Simulation summary

Task: estimate the r2SCAN result for BaYbFe6Pt2Sb24 in #148.
Answer: shear modulus of elasticity 66 GPa and modulus of elasticity in tension 160 GPa

Q: What does r2SCAN give for Ni2Cu3Zn4Ga in #123 (spin-orbit: if heavy)?
A: The r2SCAN resistivity of a square wire of width 8 nm at 300 K, including any spin-orbit correction is 14.2 uOhm cm.

Experiment gives Cu2CdSnSe4 (I-42m) a volume of 24.26 Å³/atom (diffraction).
Task: estimate the r2SCAN+rVV10 result for stannite-type Cu2CdSnSe4.
Answer: volume 24.2 Å³ per atom

Q: What does r2SCAN give for BaO3 in #41?
A: The E_f is -1.47 eV/atom.

Q: What does r2SCAN+rVV10 give for ordered Ga0.25Al0.75As in #186?
A: The volume is 22.7 Å³ per atom.

Q: What does HSE06 give for CaC2 in #139?
A: The theoretical smallest valence-to-conduction band separation at the same k-point is 3.76 eV.

Task: estimate the r2SCAN+U result for Nd7Mo7O30 in R-3.
Answer: density 6.41 g/cc and energy above the convex hull of competing phases 13 meV atom⁻¹

Q: What does r2SCAN give for BiCu2BS4 in #152?
A: The net magnetization is 0.00 Bohr magnetons per atom.